First-principles data

At the DFT (PBEsol) level, Ba2CaSnSe3S [Pm] shows an εs of 22.8. At the r2SCAN meta-GGA level, Cs2CaClI3 [Immm] shows a formation energy from the elements of -2.12 eV/atom. At the r2SCAN meta-GGA level, YZn3Ni2 [Cmmm] shows a calculated bandgap energy of 0.00 eV. At the r²SCAN+rVV10 level, ordered Ba0.5Sr0.5NbO3 [Fm-3m] (at 2.5 GPa) shows an atomic volume of 13.2 Å3/atom. According to r²SCAN-L, TiAlC2 [P4/mmm] has a DOS near EF (about ±0.2 eV) of 0.543 states/eV per atom and an average band velocity magnitude at EF of 4.215 10⁵ m/s. According to DFT (PBEsol), SrTiO3 [P21/m] has an atomic volume of 16.1 Å3/atom. Measurements on SrTiO3 (Pm-3m) find a volume of 11.91 Å³/atom (diffraction). At the MACE-MPA-0 (machine-learned potential) level, TiNb3C2P2 [P3m1] shows an atomic volume of 13.4 Å3/atom. According to PET-OMAD-S+D3(BJ) (machine-learned potential), aluminium sulfide [Cc] has a maximum zone-centre vibrational frequency of the computational cell of 506.6 cm^-1.